DFT results

We ran r2SCANh on MnO2 in I41/amd and found that its E_f is -1.82 eV atom⁻¹. As measured, MnO2 (pyrolusite, P42/mnm) has a formation enthalpy of -124.2 kcal/mol (298 K).
When CrSn2 in C2/c is calculated with PBE, the E_f is 0.13 eV atom⁻¹.
When NbYN2I2 in P2/c is calculated with r2SCAN+D4, the crystal density is 5.12 g cm⁻³.
We ran HSE06 on potassium barium antimonide (KBaSb) in Pnma and found that its theoretical E_gap is 1.45 eV.
We ran HSEsol on cesium terbium zinc selenide (CsTbZnSe3) in Cmcm and found that its crystal density is 5.56 g cm⁻³ and its formation energy ΔEcp relative to the most competing phases is -24 meV atom⁻¹. In experiments on it, the density is 5.493 g/cm³ (orthorhombic, 153 K, X-ray density).
When Ac2O3 in P-3m1 is calculated with r2SCAN, the E_f is -3.60 eV atom⁻¹.
When BaSrBiS4 in Cm is calculated with r2SCAN+rVV10, the magnetic moment per atom is 0.00 Bohr magnetons per atom.
When sodium arsenide (Na3As) in Fm-3m is calculated with r2SCAN, the magnetic moment per atom is 0.00 Bohr magnetons per atom.
When Li2Mg4NiMnO8 in I4/mmm (transition: Curie) is calculated with r2SCAN linear response, the magnon band width W_mag (linear-response method) is 231 meV.
When the Hf-Cu-Al compound Hf3Cu10Al3 in Pm-3m is calculated with r2SCAN, the E_f is -0.20 eV atom⁻¹.
When Ag2Te4ICl in C2 is calculated with r2SCAN+rVV10, the magnetic moment per atom is 0.00 Bohr magnetons per atom.
When cesium chromium oxide (Cs2CrO3) in C2/c is calculated with r2SCAN+U, the theoretical E_gap is 1.71 eV.
We ran r2SCAN+U on copper dichromate (CuCr2O7) in Cmcm and found that its ΔV/V0 on Li insertion is -8.8 %, its average Li intercalation voltage is 3.71 V, its avg. E_bind of interstitial Li is 3.71 eV atom⁻¹, its incorporated Li content x (atoms/f.u.) is 1 and its E_hull of the Li-filled phase (that phase excluded from the hull) is 50 meV atom⁻¹.
We ran r2SCAN+rVV10 on Cs2GeAs2 in Ibam and found that its theoretical E_gap is 1.15 eV.
We ran r2SCAN+rVV10 on lead mercury bromide (Pb3Hg2Br6) in C2/m and found that its mean atomic volume is 30.7 Å³/atom.
When radium gold arsenide (Ra2AuAs) in Fm-3m is calculated with r2SCAN, the crystal density is 8.74 g cm⁻³, the formation energy ΔEcp relative to the most competing phases is 14 meV atom⁻¹ and the atomisation energy per atom is 3.32 eV atom⁻¹.
We ran the learned potential PET-MAD, at its own relaxed structure and not DFT's on cesium palladium bismuth selenide (CsPd3Bi4Se) in P6/mmm and found that its MLIP-relaxed volume is 28.98 Å³/atom, its formation energy after relaxation with a machine-learned potential only is -0.277 eV atom⁻¹ and its energy relative to competing phases after MLIP-only relaxation is 231 meV atom⁻¹.
When AcIrS in P213 is calculated with r2SCAN, the mean atomic volume is 22.0 Å³/atom.
We ran PBE on rubidium platinum phosphide (Rb2PtP2) in Cmcm and found that its crystal density is 4.74 g cm⁻³, its formation energy ΔEcp relative to the most competing phases is -105 meV atom⁻¹ and its atomisation energy per atom is 3.35 eV atom⁻¹.
We ran PBE0 on cesium hexafluorozirconate (Cs2ZrF6) in P-3m1 and found that its theoretical Eg (direct) is 10.06 eV and its crystal density is 4.23 g cm⁻³.
When lead aluminate (PbAl2O4) in Ama2 (gap: HSE06) is calculated with the Bethe-Salpeter equation (on r2SCAN's bands), the BSE-calculated electron–hole binding energy of the lowest-lying spin-singlet exciton is 0.696 eV, the energy offset ΔE of the lowest optically bright exciton from the lowest singlet state is 0.000 meV and the E(S1) − E(T1) is 479.3 meV.
When KAuBr2 in Pa-3 is calculated with r2SCAN, the theoretical E_gap is 3.59 eV.
We ran PBE on the Sm-Rh compound Sm2Rh17 in R-3m and found that its bulk modulus K is 197 GPa.
We ran r2SCAN on GeReF8 in P4/mmm and found that its E_f is -2.30 eV atom⁻¹.
We ran r2SCAN on Ti3Zr3B2S4 in P-6m2 and found that its bulk modulus K is 149 GPa.
When iron antimonate (FeSbO4) in Cmmm is calculated with r2SCAN, the magnetic moment per atom is 0.00 Bohr magnetons per atom.
When PrNiO3 in P21/c is calculated with HSE06, the crystal density is 7.36 g cm⁻³.
We ran PBE on lanthanum osmium germanide (LaOsGe) in P4/nmm and found that its magnetic moment per atom is 0.00 Bohr magnetons per atom.
We ran r2SCAN on iridium niobium sulfide (IrNb3S6) in P6_322 and found that its mean atomic volume is 17.3 Å³/atom.
We ran r2SCAN on vanadium dioxide (VO2) in P-31m and found that its maximum local magnetic moment is 1.03 μ_B, its saturation magnetization is 0.41 T, its absolute DOS spin polarization at EF is 100 % and its ferromagnetic stabilization energy relative to the lowest competing magnetic order is 61 meV per magnetic atom.
We ran r2SCAN on manganese tungsten nitride (MnWN2) in Pbcm and found that its theoretical E_gap is 0.65 eV.
When rock-salt lutetium monoselenide is calculated with r2SCAN, the mean atomic volume is 22.0 Å³/atom. Experimentally, it has a volume of 21.67 Å³/atom (diffraction).